MACE-MPA-0+D3(BJ) (machine-learned potential) run on cubic TiSrO₃, at 4 GPa finished: atomic volume = 11.8 A^3/atom; vs measured: TiSrO3 (Pm-3m) at ambient pressure: volume 11.85 Å³/atom (diffraction)
LDA run on MoWS₂Se₂ (P3m1, #156) finished: calculated direct band gap = 1.058 eV; vs measured: MoWS2Se2 (alloy, P63/mmc): optical gap 1.74 eV (nanostructure, UV-Vis absorbance)
SevenNet-l3i5 (machine-learned potential) run on TaNS (C2/m) (remark: doubtful: it relaxed to a cell whose proportions differ from the given one's by over 8%; without LO-TO splitting) finished: highest-frequency Γ mode without LO–TO splitting = 789 cm⁻¹
PBEsol run on SnZrS₂Se₂, isolated sheet, +1% uniaxial strain along a shortest lattice vector (remark: doubtful) finished: vacuum work function = 6.10 eV
PBEsol run on 19H-SiC (P3m1), +1.5% biaxial strain in the (11-20) plane finished: electron effective mass m* = 0.41 m_e; vs measured: unstrained SiC (6H, P63mc): electron mass 0.61 m_e
PET-OMat-S (machine-learned potential) run on W₃Ta₅ (Im3̄m, #229) finished: E_f = -0.06 eV per atom
HSE06@PBE run on Tl6SiGeF14 (Cmmm), +2.4% biaxial strain in the (100) plane finished: calculated direct band gap = 4.660 eV
PBE0@PBE run on ZnBaOS (Cmcm, #63), +2.4% biaxial strain in the (100) plane finished: calculated direct band gap = 4.453 eV
HSE06@PBE run on ordered Si₀.₅Ge₀.₅O₂ (Cmmm, #65) finished: calculated bandgap = 4.80 eV
optB88-vdW run on In₅P₃Bi₂ (I4̄m2, #119) (remark: doubtful) finished: mean density of states in a window of roughly ±0.2 eV centred on E_F = 0.041 states/eV per atom
SevenNet-0 (machine-learned potential) run on Al₄NiPt₂Co (Pm, #6) finished: B_0 = 121 GPa
PBE0@PBE run on InYBa₂Se₅ (Cmc2₁, #36), +4.5% biaxial strain in the (001) plane, other dimensions held finished: calculated direct band gap = 2.468 eV; vs measured: unstrained InYBa2Se5 (Cmc21): band gap 2.31 eV (powder, diffuse reflectance)